First-principles data

[HSE] K₃Al₂As₃ [#11]: calculated minimum direct band gap = 2.01 eV, calculated Eg (with SOC) = 2.01 eV
[HSE] GaSiTe [#166]: calculated minimum direct band gap = 1.72 eV, calculated Eg (with SOC) = 1.29 eV
[HSE] Ag3SbO4 [P4122]: calculated minimum direct band gap = 1.45 eV
[HSE] Mg₂Cd₃S₅ [#119]: calculated minimum direct band gap = 2.92 eV, calculated Eg (with SOC) = 2.90 eV
[HSE] K₂P₂S₆ [#71]: calculated minimum direct band gap = 2.65 eV
[HSE] Hg₃TeS₂ [#9]: calculated minimum direct band gap = 0.09 eV, calculated Eg (with SOC) = 0.00 eV
[HSE] Zn2SnO4 [I-42d]: calculated minimum direct band gap = 2.69 eV, calculated Eg (with SOC) = 2.69 eV
[HSE] Bi₄As₂Se₃ [#164]: calculated minimum direct band gap = 0.45 eV, calculated Eg (with SOC) = 0.06 eV
[HSE] Ca₂Mg₂As₂O [#139]: calculated minimum direct band gap = 1.78 eV, calculated Eg (with SOC) = 1.66 eV, density ρ = 3.67 g/cm3, ΔE vs. competing phases = 9 meV atom⁻¹
[HSE] Al₃BC [#185]: calculated minimum direct band gap = 1.97 eV
[HSE] Mg₃CdTe₄ [#215]: calculated minimum direct band gap = 2.76 eV [experiment: Mg3CdTe4 (alloy, F-43m): band gap 2.8 eV (film)]
[HSE] CuV₃O₈ [#12]: calculated minimum direct band gap = 2.60 eV
[HSE] cinnabar (HgS) [#154]: calculated minimum direct band gap = 2.40 eV [experiment: band gap 2.1 eV (red HgS)]
[HSE] pyrite-type MgSe₂: calculated minimum direct band gap = 2.92 eV, calculated Eg (with SOC) = 2.65 eV, density ρ = 4.49 g/cm3, ΔE vs. competing phases = -15 meV atom⁻¹
[HSE] Mg₂Cd₂Te₃Se [#5]: calculated minimum direct band gap = 2.32 eV, calculated Eg (with SOC) = 2.09 eV
[HSE] MgTe₂O₅ [#60]: calculated minimum direct band gap = 3.34 eV
[HSE] Rb3YF6 [Fm-3m]: calculated minimum direct band gap = 7.93 eV
[HSE] Cu2MgSiTe4 [I-42m]: calculated minimum direct band gap = 1.65 eV, calculated Eg (with SOC) = 1.35 eV
[HSE] AgMg₂InTe₄ [#121]: calculated minimum direct band gap = 2.06 eV
[HSE] SnB₄O₇ [#31]: calculated minimum direct band gap = 5.42 eV, calculated Eg (with SOC) = 4.73 eV, density ρ = 4.45 g/cm3, ΔE vs. competing phases = 10 meV atom⁻¹ [experiment: density 4.44 g/cm³ (β, calculated from X-ray cell)]
[HSE] H-LaBO₃: calculated minimum direct band gap = 6.56 eV, density ρ = 5.11 g/cm3, ΔE vs. competing phases = 10 meV atom⁻¹ [experiment: density 5.06 g/cm³ (high-temperature monoclinic, directly measured density)]
[HSE] orthorhombic PbO: calculated minimum direct band gap = 3.06 eV [experiment: PbO (P4/nmm): smallest direct gap 2.84 eV (300 K, optical absorption)]
[HSE] ZnTiF6 [R-3]: calculated minimum direct band gap = 6.58 eV
[HSE] cubic SrZrO3 [Pm-3m]: calculated minimum direct band gap = 5.27 eV, calculated Eg (with SOC) = 4.84 eV
[HSE] CaPb₃Se₄ [#65]: calculated minimum direct band gap = 1.00 eV
[HSE] Li₂BaSrH₆ [#123]: calculated minimum direct band gap = 2.98 eV, density ρ = 3.45 g/cm3, ΔE vs. competing phases = 4 meV atom⁻¹
[HSE] TmBi₂O₄I [#123] (remark: 4f levels left out): calculated minimum direct band gap = 2.74 eV
[HSE] BaCdGeTe₄ [#40]: calculated minimum direct band gap = 1.24 eV, calculated Eg (with SOC) = 0.98 eV
[HSE] BiGeTe₃ [#148]: calculated minimum direct band gap = 0.57 eV
[HSE] wurtzite InN: calculated minimum direct band gap = 0.67 eV [experiment: band gap 0.7 eV (300 K, direct)]
[HSE] CuAlTeSe [#24]: calculated minimum direct band gap = 1.83 eV, calculated Eg (with SOC) = 1.68 eV
[HSE] AlSiSe [#166]: calculated minimum direct band gap = 2.41 eV, calculated Eg (with SOC) = 1.91 eV